Computed values

zinc-blende gallium arsenide | r2SCANh | calculated smallest valence-to-conduction band gap at the same k-point 1.472 eV [experiment: band gap = 1.43 eV (sphalerite, at Γ)]
B2NP (P3m1, No. 156), ε_biax = +1.5% in the (0001) plane | DFT (r2SCAN) | calculated smallest valence-to-conduction band gap at the same k-point 0.878 eV
A-lanthanum oxide, -0.5% strain applied along the [11-20] axis | HSE06@PBE | calculated smallest valence-to-conduction band gap at the same k-point 5.824 eV [experiment: La2O3 (C-form, Ia-3): optical gap = 5.6 eV (film, onset of strong absorption, UV absorption edge)]
rock-salt LiCl (Fm-3m), at 5 GPa | DFT (LDA) | calculated smallest valence-to-conduction band gap at the same k-point 6.871 eV [experiment: LiCl (Fm-3m) at ambient pressure: band gap = 9.4 eV]
wurtzite ZnO (P63mc) | DFT (PBEsol) | calculated smallest valence-to-conduction band gap at the same k-point 0.722 eV [experiment: band gap = 3.37 eV (powder, 10 K, photoluminescence)]
cubic diamond (carbon) | GW (G0W0@PBEsol) | calculated smallest valence-to-conduction band gap at the same k-point 7.346 eV [experiment: smallest direct gap = 7.35 eV (diamond)]
cristobalite-type boron arsenate, ε_biax = +1% in the (001) plane | GW (G0W0@PBEsol) | calculated smallest valence-to-conduction band gap at the same k-point 8.136 eV
antifluorite lithium sulfide, under 20 GPa pressure | HSE06@PBE | calculated smallest valence-to-conduction band gap at the same k-point 6.328 eV
SrCd2As2 (strontium cadmium arsenide) (P-3m1, No. 164) | hybrid DFT (HSE06) | calculated smallest valence-to-conduction band gap at the same k-point 1.016 eV
B1 sodium fluoride, under 6 GPa pressure | HSE06@PBE | calculated smallest valence-to-conduction band gap at the same k-point 9.120 eV [experiment: NaF (Fm-3m) at ambient pressure: band gap = 11.5 eV (approximate value)]
Ga2AlN3 (gallium aluminum nitride) (I-4m2, No. 119), ε_biax = +0.5% in the (001) plane | hybrid DFT (HSE06) | calculated smallest valence-to-conduction band gap at the same k-point 3.749 eV [experiment: Ga2AlN3 (alloy, P63mc): band gap = 4.09 eV (film, photoluminescence peak)]
zinc-blende ZnSe (F-43m), -0.75% biaxial strain in the (001) plane | DFT (PBE) | calculated smallest valence-to-conduction band gap at the same k-point 1.179 eV [experiment: unstrained ZnSe (F-43m): band gap = 2.82 eV]
CsSbF6 (R-3), on the lattice of CsBrF6 | PBE0@PBE | calculated smallest valence-to-conduction band gap at the same k-point 8.448 eV
lanthanum scandate (P-6m2, No. 187) | DFT (PBEsol) | calculated smallest valence-to-conduction band gap at the same k-point 1.920 eV [experiment: LaScO3 (Pnma): band gap = 6.0 eV (onset of optical conductivity)]
NaCl-type strontium selenide, under 4 GPa pressure | PBEsol0 | calculated smallest valence-to-conduction band gap at the same k-point 4.505 eV [experiment: SrSe (NaCl structure, Fm-3m) at ambient pressure: smallest direct gap = 4.47 eV (2 K, at X)]
wurtzite beryllium sulfide (P63mc, No. 186) | hybrid DFT (HSE06) | calculated smallest valence-to-conduction band gap at the same k-point 6.268 eV
Nowotny–Juza lithium zinc phosphide, -0.75% strain applied along the [111] axis | GW (G0W0@PBE) | calculated smallest valence-to-conduction band gap at the same k-point 2.400 eV
LiBC (P63/mmc), at 12 GPa | PW91 | calculated smallest valence-to-conduction band gap at the same k-point 1.404 eV
B3 beryllium telluride | GW (G0W0@LDA) | calculated smallest valence-to-conduction band gap at the same k-point 4.652 eV [experiment: smallest direct gap = 4.1 eV (298 K)]
In2AlN3 (indium aluminum nitride) (P3m1, No. 156) | DFT (PBEsol) | calculated smallest valence-to-conduction band gap at the same k-point 0.295 eV
tin dioxide (I-42d, No. 122) | mBJ | calculated smallest valence-to-conduction band gap at the same k-point 4.493 eV [experiment: SnO2 (P42/mnm): band gap = 3.5 eV (n-type electrode)]
defect chalcopyrite mercury gallium telluride (I-4, No. 82) | WC | calculated smallest valence-to-conduction band gap at the same k-point 0.744 eV
Ruddlesden-Popper Ba2SnO4 (I4/mmm), at 1.5 GPa | PBE0@PBE | calculated smallest valence-to-conduction band gap at the same k-point 5.612 eV
YScGaN3 (yttrium scandium gallium nitride) (P3m1, No. 156), lattice fixed to that of YScInN3 | PBE0 | calculated smallest valence-to-conduction band gap at the same k-point 3.694 eV